Simulation summary

Ag₃AsS₄ in Pmn2₁, +6.75% [100]/[010] shear strain by DFT (r2SCAN) -> harmonic average of the effective mass of holes over crystal directions 1.125 m0, strain energy E_s 3.700 meV atom⁻¹, shearing stress (τ) 0.777 GPa
C₄H₁₂Br₆O₄Ta₂ in P1̄, at 1.5 GPa by rVV10 -> harmonic average of the effective mass of holes over crystal directions 2.994 m0
Ca₂Ti₂SnO₈ in C2/m, uniaxially strained by +3% along [001] by r2SCAN+D3(BJ)-ATM (remark: doubtful) -> harmonic average of the effective mass of holes over crystal directions 2.650 m0
ordered LiAlSe₀.₅S₁.₅ in Amm2, P1 configuration, 50% heteroatomic pairs by DFT (r2SCAN) (remark: doubtful) -> harmonic average of the effective mass of holes over crystal directions 1.426 m0
SrGaBO₄ in Pnma by revTPSS -> harmonic average of the effective mass of holes over crystal directions 1.905 m0
ordered KAlS₁.₅Te₀.₅ in C2 by DFT (PBEsol) (remark: doubtful) -> harmonic average of the effective mass of holes over crystal directions 1.005 m0
BaIn₂O₄ in P2₁/m by DFT (PBEsol) -> harmonic average of the effective mass of holes over crystal directions 1.412 m0
Ga₅N₂P₂As in Imm2, uniaxially strained by +1% along [010] by DFT (r2SCAN) -> harmonic average of the effective mass of holes over crystal directions 0.204 m0, strain energy E_s 0.852 meV atom⁻¹, uniaxial tensile stress (negative in compression) 1.680 GPa
ordered Mg₀.₅Zn₀.₅Se₀.₅Te₀.₅ in R3m by AM05 -> harmonic average of the effective mass of holes over crystal directions 0.329 m0, G_VRH 16.37 GPa, polycrystalline Young's modulus (Hill) 43.83 GPa, elastic constant C11 69.21 GPa, elastic constant C12 32.26 GPa
RbMg₃CdP₃ in Pmm2, in the CsMg₃CdP₃ lattice by DFT (PBEsol) (remark: doubtful) -> harmonic average of the effective mass of holes over crystal directions 0.878 m0
BiNbO₄ in Cmc2₁, uniaxially strained by +2% along [010] by DFT (PBEsol) -> harmonic average of the effective mass of holes over crystal directions 1.437 m0, strain energy E_s 1.314 meV atom⁻¹, uniaxial tensile stress (negative in compression) 1.879 GPa
C₄H₁₀Se in P1, (010) biaxial strain, ε = +1% by r2SCAN+D3(BJ) -> harmonic average of the effective mass of holes over crystal directions 4.047 m0
LiLuRhSb in F4̄3m by DFT-LDA -> harmonic average of the effective mass of holes over crystal directions 0.263 m0
WSe₂ in P6̄m2 by mTASK -> harmonic average of the effective mass of holes over crystal directions 0.905 m0 [measured: WSe2 (1H monolayer, P63/mmc): hole mass 0.4 m_e (monolayer, doped, scanning SET compressibility)]
cinnabar (HgS) in P3221, +3% shear strain between [1-100] and [11-20] by r2SCAN+D3(BJ) -> harmonic average of the effective mass of holes over crystal directions 1.001 m0, strain energy E_s 0.973 meV atom⁻¹, shearing stress (τ) 0.430 GPa
ScGe₃O₆H₃ in R3m, at 3 GPa by DFT (r2SCAN) -> harmonic average of the effective mass of holes over crystal directions 3.263 m0
BaMgO2 in P4/nmm by DFT (PBEsol) (remark: doubtful) -> harmonic average of the effective mass of holes over crystal directions 1.460 m0
KPF₆ in R3̄, +3.6% [0001]/[112̄0] shear strain by DFT (PBEsol) -> harmonic average of the effective mass of holes over crystal directions 4.803 m0, strain energy E_s 0.398 meV atom⁻¹, shearing stress (τ) 0.257 GPa
LaMoN3 in P21/m, +2% biaxial strain in the (001) plane, other dimensions held by GAM (remark: doubtful) -> harmonic average of the effective mass of holes over crystal directions 1.582 m0
alpha-Zn₃P₂, at 5 GPa by DFT (r2SCAN) -> harmonic average of the effective mass of holes over crystal directions 0.241 m0
C₆Al₂Cl₁₀N₂S₄ in P1̄, at 1 GPa by r2SCAN+D3(BJ) -> harmonic average of the effective mass of holes over crystal directions 3.033 m0
ZrVI₆ in P3̄1m by r2SCAN+D3(BJ) -> harmonic average of the effective mass of holes over crystal directions 1.444 m0, maximum local spin moment 2.529 Bohr magnetons
ordered In₀.₅Sc₀.₅BN₂ in I4̄2m by TASK (remark: doubtful) -> harmonic average of the effective mass of holes over crystal directions 1.528 m0
Rb2InGaAs2O in Cm, at 4 GPa by DFT (r2SCAN) -> harmonic average of the effective mass of holes over crystal directions 0.514 m0
C₇H₈S in P2₁, (010) biaxial strain, ε = +3.6% by rVV10 -> harmonic average of the effective mass of holes over crystal directions 6.003 m0, strain energy E_s 0.626 meV atom⁻¹, average of the two in-plane principal stresses (tension taken as positive) 0.267 GPa
Ga2Al2As3Sb in R3m by DFT (r2SCAN) -> harmonic average of the effective mass of holes over crystal directions 0.201 m0, G_VRH 41.11 GPa, polycrystalline Young's modulus (Hill) 102.3 GPa, elastic constant C11 126.8 GPa, elastic constant C12 38.85 GPa
orthorhombic HgO, uniaxially strained by +0.75% along [100] by rev-vdW-DF2 (remark: doubtful) -> harmonic average of the effective mass of holes over crystal directions 1.269 m0
CS₂ in Pnma by mTASK -> harmonic average of the effective mass of holes over crystal directions 1.828 m0
Ta₃N₅ in Cmcm, uniaxially strained by +3% along [100] by DFT (r2SCAN) -> harmonic average of the effective mass of holes over crystal directions 0.590 m0, strain energy E_s 9.767 meV atom⁻¹, uniaxial tensile stress (negative in compression) 8.443 GPa
K2Li2HfTe4 in C2/m by rev-vdW-DF2 (remark: doubtful) -> harmonic average of the effective mass of holes over crystal directions 0.364 m0
Hf₃PtSe₈ in P1̄, P1̄ configuration by r2SCAN+D3(BJ) -> harmonic average of the effective mass of holes over crystal directions 0.303 m0
LiBC in P6₃/mmc by DFT (r2SCAN) -> harmonic average of the effective mass of holes over crystal directions 0.561 m0